Computed values

crystal; symmetry; case; functional; result; observed
ordered K0.5Li0.5MgH3; No. 162; -; r2SCAN; ΔHf -0.33 eV per atom; -
Mn5RhPd2; I4/mmm; -; r2SCAN; ΔHf -0.35 eV per atom; -
AcBiNi2O6; No. 146; -; r²SCAN+U; net magnetization 0.00 μB per atom; -
PtGe2O6; No. 136; -; r²SCAN+rVV10; ΔHf -1.49 eV per atom; -
V2O5; No. 12; -; r2SCAN; r2SCAN electronic dielectric constant 4.69; V2O5 (Pmmn): electronic permittivity = 4
NiTeO4; P21/c; -; r2SCAN; "shear modulus 94 GPa; E 237 GPa"; -
Hf3CuAu2In3; No. 115; -; r2SCAN; "ρ 11.57 g/cm3; energy above the convex hull of competing phases 22 meV/atom; atomization energy per atom 4.52 eV per atom; density of states at the Fermi level 0.023 per eV per atom"; -
AsCl5; No. 59; -; r2SCAN; ΔHf -0.58 eV per atom; -
Cu3Au-type La3In; -; no spin; r2SCAN; bulk modulus B 39 GPa; -
Rb2Ag2F5; P4/mmm; -; r2SCAN; ΔHf -2.03 eV per atom; -
magnetite (Fe3O4); No. 227; -; PBE; volume 10.5 Å³/atom; volume = 10.58 Å³/atom (diffraction)
FePt3O6; No. 65; -; r²SCAN+U; ΔHf -0.92 eV per atom; -